Simulation summary

Q: What does PBEsol give for MgZn2Se3 [Pmn21]?
A: The static dielectric constant ε0 is 9.2.

Q: What does SOGGA give for Na2CdSTe [P3m1]?
A: The static dielectric constant ε0 is 11.4.

When unstrained GeO2 (P42/mnm) is measured, the static permittivity is 14.5 (single crystal, in the basal plane, infrared reflectance).
Q: What does r²SCAN give for germanium oxide [Ima2, #46] (-1% uniaxial strain along [100])?
A: The static dielectric constant ε0 is 4.1.

Task: estimate the SOGGA result for KTlPb2Br6 [R3] (remark: doubtful).
Answer: static dielectric constant ε0 17.0

Task: estimate the PBEsol result for Rb2Ca2SbBi [P4mm, #99] (on the lattice of K2Ca2SbBi).
Answer: static dielectric constant ε0 11.2

Task: estimate the r²SCAN result for Al2NP [P-4m2].
Answer: static dielectric constant ε0 10.8

Q: What does PBEsol give for Rb2SeF4Br2 [I4/mmm, #139]?
A: The static dielectric constant ε0 is 7.6.

Task: estimate the PBEsol result for BaSr2CaTe4 [Cmmm, #65].
Answer: static dielectric constant ε0 12.1

Task: estimate the PBEsol result for YK2BiSeS3 [Pm, #6].
Answer: static dielectric constant ε0 19.6

Task: estimate the PBEsol result for Li2SrTiO4 [I-42m, #121] (on the lattice of Li2BaTiO4).
Answer: static dielectric constant ε0 12.4

Task: estimate the PBEsol result for LaLuCu2O2Se2 [P4mm] (-2% biaxial strain in the (100) plane) (remark: doubtful).
Answer: static dielectric constant ε0 19.8

Task: estimate the PBEsol result for Zn4S3Se [P-4m2, #115] (at 4 GPa).
Answer: static dielectric constant ε0 8.8